Within r²SCAN, K2Ba(O2)2 (C2/m, #12) is found to have a mean atomic volume of 18 Å^3/atom. Within r2SCAN+rVV10, Gd2CF2 (P-3m1, #164) is found to have a ΔE_f of -2.6 eV per atom. Within r2SCAN+rVV10, Cs2VS3 (Cmcm, #63) is found to have a ρ_calc of 3.83 g/cm3, an energy relative to the most stable decomposition products of 27 meV/atom and a cohesive energy per atom of 4.03 eV per atom. Within r²SCAN, ScPt2Si2 (Pbcm) is found to have a mean atomic volume of 15 Å^3/atom. Within r²SCAN, LaRh2In2 (P4/nmm, #129) is found to have a magnetic moment per atom of 0.0 Bohr magnetons per atom. Within GGA-PBEsol, Li9Sm3Tl4 (C2, #5) (remark: 4f levels left out) is found to have a calculated E_g of 0.0 eV. Zr3O4S2 (Imm2, #44) was studied in r²SCAN, where its ρ_calc equals 5.00 g/cm3, its energy relative to the most stable decomposition products equals 91 meV/atom and its cohesive energy per atom equals 6.84 eV per atom. CaO4H4(O2) (P-1, #2) was studied in HSE, where its calculated E_g equals 5.1 eV. titanium(III) phosphate (TiPO4) (I4_1/amd, #141) was studied in r²SCAN, where its ΔE_f equals -2.7 eV per atom. Within r²SCAN, Li2IrAuZn2 (P-3m1, #164) is found to have an incompressibility of 93 GPa. CsKS (P4/nmm, #129) was studied in r²SCAN, where its ρ_calc equals 3.12 g/cm3 and its energy relative to the most stable decomposition products equals 16 meV/atom. Within GGA-PBE, lead(II) selenide (PbSe) (P4/nmm, #129) is found to have a mean atomic volume of 29 Å^3/atom. As measured, PbSe (Fm-3m) has a volume of 28.67 Å³/atom (298 K, diffraction).